DFT results

formula	symmetry	system	experimental value	theory	remark	result
orthorhombic Ag2Si2O5	Ccc2	-	-	DD-r2SCANH with spin-orbit coupling	-	bandgap difference (lowest direct − fundamental, DD-r2SCANH) 0.46 eV
rhombohedral potassium lead tribromide	R-3	-	-	r2SCAN+rVV10	-	ρ 4.26 g/cm3; decomposition energy (negative if stable) 40 meV/atom; energy of cohesion 3.08 eV/atom
monoclinic Cu2Tl2GeS4	C2	-	-	HSE06+D3	-	calculated direct gap Eg^dir 1.63 eV; ρ 6.68 g/cm3; decomposition energy (negative if stable) 31 meV/atom
orthorhombic nickel disulfide	Pnnm	(101) surface	-	r²SCAN	-	surface energy per unit area 0.45 J/m2
GaSb containing 10^20.3 Be atoms/cm³, grown at 700 °C and anion richness 1 (0 = anion-poor, 1 = anion-rich)	-	-	-	VASP (PBEsol)	in holes, at the solubility limit	log10 doping limit (cm⁻³) 20.56
KPaIr2	Fm-3m	-	-	r²SCAN	-	volume per atom 20.3 Å³ per atom
ZnTe containing 10^17 As atoms/cm³, grown at 1000 °C and anion richness 0.2 (0 = anion-poor, 1 = anion-rich)	-	-	-	our DFT code (r2SCAN)	in holes, at the solubility limit	log10 doping limit (cm⁻³) 20.50
monoclinic RhNiSb2Te2	P21	-	-	r²SCAN	-	magnetic moment per atom 0.00 Bohr magnetons per atom
monoclinic cadmium iodate	C2/c	gap: HSE06, wavelength: 589, thickness: 500	-	r2SCAN+rVV10 with independent particles and HSE06's gap, where absorption reaches 1 per μm	by direct transitions alone, 0.46 eV above the indirect gap	photon energy at which the absorption coefficient reaches 1 μm⁻¹ 4.37 eV
trigonal ZrPtS4	P-3m1	-	-	r2SCAN+rVV10	-	ρ 5.54 g/cm3; decomposition energy (negative if stable) 22 meV/atom; energy of cohesion 5.18 eV/atom
defect chalcopyrite CdAl2Te4	I-4	(100) surface	-	HSE06, as a correction to r2SCAN+rVV10	-	HSE06 ionization potential 6.39 eV
tetragonal NbGaSr2O6	I4/m	-	band gap = 3.8 eV (powder, diffuse reflectance)	G0W0@r2SCAN	-	smallest direct energy gap from single-shot GW with r²SCAN orbitals and eigenvalues 5.46 eV; energy difference between the lowest direct and fundamental quasiparticle gaps (G₀W₀, r²SCAN starting point) 0.00 eV